Simulation summary

We ran DFT-PBEsol on Hf1 Si1 Ti1 (No. 129) (remark: without LO-TO splitting) and found that its highest zone-center phonon is 366 cm⁻¹.
When Ni1 Si1 (No. 59) (sheared by +4.5% between the [010] and [100] axes) is calculated with DFT-PBEsol (remark: without LO-TO splitting), the highest zone-center phonon is 418 cm⁻¹. As measured, Ni1 Si1 (Pnma) has a highest zone-centre phonon of 398 cm⁻¹ (film, Raman scattering at room temperature).
We ran DFT-PBEsol on Al1 O4 V1 (No. 13) (remark: without LO-TO splitting) and found that its highest zone-center phonon is 836 cm⁻¹.
We ran DFT-PBEsol on Ba4 Po1 Te3 (No. 221) (under biaxial strain of +2.4% in the (001) plane, other dimensions fixed) (remark: without LO-TO splitting) and found that its highest zone-center phonon is 100 cm⁻¹.
When Pt1 Ta1 (No. 129) is calculated with DFT-r2SCAN (remark: without LO-TO splitting), the highest zone-center phonon is 182 cm⁻¹.
We ran rVV10 on Cl1 F1 H4 Rb2 Zn2 (No. 139) (remark: without LO-TO splitting) and found that its highest zone-center phonon is 856 cm⁻¹.
When Al1 B1 N1 P1 (No. 25) is calculated with DFT-HSE06 (remark: without LO-TO splitting), the highest zone-center phonon is 838 cm⁻¹.
We ran DFT-PBEsol on C1 Ge3 Si2 (No. 8) (remark: without LO-TO splitting) and found that its highest zone-center phonon is 716 cm⁻¹.
We ran HSEsol on Ba1 C2 Mg1 O6 (No. 148) (remark: without LO-TO splitting) and found that its highest zone-center phonon is 1523 cm⁻¹.
We ran DFT-PBEsol on Cd2 Mg2 S3 Se1 (No. 156) (remark: without LO-TO splitting) and found that its highest zone-center phonon is 360 cm⁻¹.
We ran MACE-MPA-0 (machine-learned potential) on rutile GeO2 (P42/mnm) (+4.5% shear strain between [001] and [100]) (remark: without LO-TO splitting) and found that its highest zone-center phonon is 777 cm⁻¹. Experiment gives unstrained GeO2 (rutile-type, P42/mnm) a highest zone-centre phonon of 873 cm⁻¹ (300 K, micro-Raman spectroscopy).
We ran PET-MAD-S 1.6 (machine-learned potential) on In1 N2 Ti4 Zn1 (No. 187) (-1% strain applied along the [1-100] axis) (remark: without LO-TO splitting) and found that its highest zone-center phonon is 594 cm⁻¹.